Computed values

When hexagonal ZnAuSb (P6<sub>3</sub>mc) ((0001) biaxial strain, ε = -3%) is calculated with hybrid DFT (HSE06), the computed electronic band gap is 0.00 eV. We ran DFT (r2SCAN) on triclinic ordered Cd<sub>0.5</sub>Hg<sub>0.5</sub>VO<sub>3</sub> (P1) (remark: doubtful: it includes the strain energy of another functional's geometry) and found that its energy relative to the P1 ordering with 100% unlike pairs is 32.16 meV per atom. We ran PET-OMat-S (machine-learned potential) on rhombohedral Sr<sub>2</sub>PtAl (R3m) ((0001) biaxial strain, ε = -1.2%) and found that its strain-induced change in total energy is 5.352 meV per atom and its direction-averaged in-plane stress σ<sub>ip</sub> (positive for tension) is -1.129 GPa. When rhombohedral Sr<sub>8</sub>SnPbO<sub>12</sub> (R-3) (uniaxially strained by -2% along [11-20]) is calculated with DFT (PBEsol), the computed E<sub>g</sub> (direct) is 2.505 eV. When Na2SnBrI3 (I4mm) (at 6 GPa) is calculated with r2SCANh, the computed electronic band gap is 0.78 eV. When trigonal BaMn<sub>2</sub>F<sub>6</sub> (P-31m) (UUD spin structure) is calculated with PBEsol+U, the largest atomic spin magnetic moment is 4.231 Bohr magnetons and the ΔE vs. the calculation with initially parallel spins is -0.037 meV per Mn atom. When LuB12 (Fm-3m) is calculated with PBEsol+D3(BJ)-ATM, the average volume per atom is 7.7 Å3/atom. We ran AM05 on hexagonal CeNiAl (P-62m) (remark: doubtful: it includes the strain energy of another functional's geometry) and found that its ΔH<sub>f</sub> is -0.51 eV/atom. We ran hybrid DFT (HSE06) on rhombohedral CrV<sub>2</sub>MoO<sub>6</sub> (R3) ((0001) biaxial strain, ε = -0.8%) (remark: doubtful) and found that its largest atomic spin magnetic moment is 2.648 Bohr magnetons. When trigonal Nb<sub>3</sub>CrAl<sub>2</sub>Ge<sub>2</sub> (P3m1) is calculated with DFT (PBEsol) (remark: not the ground state), the mean density of states in a window of roughly ±0.2 eV centred on E<sub>F</sub> is 0.735 states/eV per atom, the degree of spin polarisation around E<sub>F</sub> is 15.92 % and the largest atomic spin magnetic moment is 1.342 Bohr magnetons. When Pb3Be3S2Se4 (Cm) (-0.75% uniaxial strain along [010]) is calculated with GLLB-SC, the hole conductivity effective mass (directional harmonic mean) is 0.661 m₀. We ran DFT (r2SCAN) on triclinic Zr<sub>2</sub>VTe<sub>4</sub> (P-1) and found that its magnetic moment is 0.00 μB per atom. When monoclinic CdPb<sub>2</sub>O<sub>2</sub>Cl<sub>2</sub> (C2/m) is calculated with hybrid DFT (HSE06), the computed E<sub>g</sub> (direct) is 3.494 eV. We ran DFT (r2SCAN) on L12 TiCo3 (Pm-3m) (-0.75% uniaxial strain along [111]) (remark: doubtful) and found that its average volume per atom is 11.5 Å3/atom. Experimentally, unstrained TiCo3 (Pm-3m) has a volume of 11.80 Å³/atom (diffraction). We ran DFT (r2SCAN) on tetragonal CaCoNiSi<sub>2</sub> (I-4m2) and found that its average volume per atom is 14.9 Å3/atom. We ran SCAN+rVV10 on cubic BaSrNiSbO<sub>6</sub> (F-43m) ((001) biaxial strain, ε = +1%) and found that its mean density of states in a window of roughly ±0.2 eV centred on E<sub>F</sub> is 0.164 states/eV per atom. We ran MEAM (force field) on orthorhombic FeCoMn (Pnma) (uniaxially strained by -1% along [010]) and found that its strain-induced change in total energy is 0.740 meV per atom and its applied uniaxial stress (σ > 0 for tension) is -2.060 GPa. When trigonal TaSiGe (P3<sub>1</sub>12) (uniaxially strained by -2.4% along [0001]) is calculated with r2SCAN+SOC, the mean density of states in a window of roughly ±0.2 eV centred on E<sub>F</sub> is 0.308 states/eV per atom, the strain-induced change in total energy is 12.47 meV per atom and the applied uniaxial stress (σ > 0 for tension) is -11.40 GPa. We ran vdW-DF2 on PAt3 (R-3) (on the lattice of AsAt3) and found that its computed E<sub>g</sub> (direct) is 1.292 eV. We ran GFN1-xTB (tight binding) on trigonal ordered Ga<sub>0.5</sub>Al<sub>0.5</sub>P (P3m1) ((0001) biaxial strain, ε = -2%) and found that its average volume per atom is 21.2 Å3/atom. We ran rVV10 on monoclinic C<sub>14</sub>H<sub>18</sub>Ag<sub>2</sub>Cl<sub>4</sub>P<sub>2</sub> (C2/m) and found that its mean density of states in a window of roughly ±0.4 eV centred on E<sub>F</sub> is 0.104 states/eV per atom. We ran DFT (PBEsol) on tetragonal LaRuCoSi<sub>2</sub> (I-4m2) and found that its ΔH<sub>f</sub> is -0.83 eV/atom. We ran r2SCAN+rVV10 on monoclinic TiTa<sub>2</sub>SnSe<sub>8</sub> (P2/m) and found that its mean density of states in a window of roughly ±0.4 eV centred on E<sub>F</sub> is 0.370 states/eV per atom. We ran PET-OMAD-S (machine-learned potential) on tetragonal Y<sub>3</sub>ZrRh<sub>4</sub> (P4/mmm) and found that its ΔH<sub>f</sub> is -0.82 eV/atom. We ran BEEF-vdW on rhombohedral Na<sub>2</sub>LiAu<sub>3</sub>C<sub>6</sub> (R32) and found that its ΔH<sub>f</sub> is 0.13 eV/atom. When triclinic ReWCr<sub>10</sub> (P-1) is calculated with HSEsol, the average volume per atom is 11.6 Å3/atom. When orthorhombic Ni<sub>5</sub>Cu<sub>2</sub>Au<sub>2</sub> (Immm) is calculated with DFT (PBEsol), the magnetic moment is 0.19 μB per atom. We ran TM on GeCl2F2 (Fdd2) and found that its computed electronic band gap is 4.74 eV. We ran HSEsol on tetragonal CSn<sub>4</sub> (I4<sub>1</sub>/amd) and found that its computed electronic band gap is 0.00 eV. We ran PET-OMat-S (machine-learned potential) on monoclinic Zr<sub>4</sub>CoRh<sub>5</sub>Sn<sub>4</sub> (Pm) and found that its lowest ω<sub>opt</sub>(Γ) (< 0 if imaginary) is 86.49 cm⁻¹. When BaLiBiTe3 (P21/m) is calculated with hybrid DFT (HSE06), the computed electronic band gap is 1.74 eV. When rhombohedral AgSn<sub>2</sub>Sb (R-3m) is calculated with MACE-MPA-0 (machine-learned potential) (remark: without LO-TO splitting), the highest Γ-point phonon frequency is 100 cm⁻¹.